{"formula": "KI3Br3", "sg": "P1", "xc": "r2SCAN+rVV10", "ΔHf [eV atom⁻¹]": -0.59}
{"formula": "ThGe2O6", "sg": "R32", "xc": "PBEsol, of the electrons alone, at long wavelengths", "optical index n": 2.242, "birefringence magnitude": 0.027}
{"formula": "Rb2Mo2O7", "sg": "Ama2", "xc": "r2SCAN+rVV10", "atomic volume [A^3/atom]": 17.3, "lab value": "volume = 17.76 Å³/atom (293 K, diffraction)"}
{"formula": "Ag2YBiS4", "sg": "R-3m", "xc": "DFT-r2SCAN", "m*_DOS,e [m_e]": 0.281, "minimum directional electron effective mass [m_e]": 0.168, "maximum directional electron effective mass [m_e]": 0.979, "CB to CB+1 separation ΔE at the CBM k-point [eV]": 1.45, "m*_DOS,h [m_e]": 4.594, "minimum eigenvalue of the hole effective-mass tensor [m_e]": 0.58}
{"formula": "ScMoB3", "sg": "Cmcm", "xc": "DFT-r2SCAN", "electron–phonon coupling constant times mean square phonon energy in r2SCAN [meV²]": 597, "Allen-Dynes logarithmic average frequency ωln calculated with the r2SCAN functional [meV]": 30.8}
{"formula": "CeTi2O6", "sg": "C2/m", "xc": "a learned potential, at 300 K with vibrations, on a structure that the potential relaxed and DFT didn't", "V(300 K) from an ML potential including phonons [A^3/atom]": 12.33, "lab value": "CeTi2O6 (C2/c): volume = 12.28 Å³/atom (diffraction)"}
{"formula": "Zr2CuBe3", "sg": "Imm2", "xc": "a learned potential, which relaxed it where DFT didn't", "MLFF-relaxed volume [A^3/atom]": 14.02, "MLIP formation energy of the MLIP-relaxed structure [eV atom⁻¹]": -0.118, "E_hull (ML potential only, no DFT relaxation) [meV per atom]": 83}
{"formula": "NbS2F2", "sg": "P-1", "xc": "r2SCAN+rVV10", "atomic volume [A^3/atom]": 16.6}
{"formula": "SnS2", "sg": "R-3m", "xc": "r2SCAN+rVV10", "atomic volume [A^3/atom]": 23.3}
{"formula": "NaAu(SH)2", "sg": "C2", "case": "window: 120 400", "xc": "DFT-r2SCAN", "remark": "with a line 90% as strong at 255 cm⁻¹", "phonon frequency ω of the strongest Raman-active mode with 120 < ω < 400 cm⁻¹ [cm-1]": 344}
{"formula": "LaCI", "sg": "C2/m", "xc": "r2SCAN+rVV10", "plasma frequency anisotropy (ωp,max − ωp,min) [eV]": 3.23}
{"formula": "LuCuSb2", "sg": "P4/nmm", "xc": "DFT-PBEsol", "clean-limit coherence length [nm]": 8177, "λep⟨(ħω)²⟩ [meV²]": 58, "clean-limit London penetration depth [nm]": 42, "logarithmic average phonon frequency ω_log [meV]": 9.1}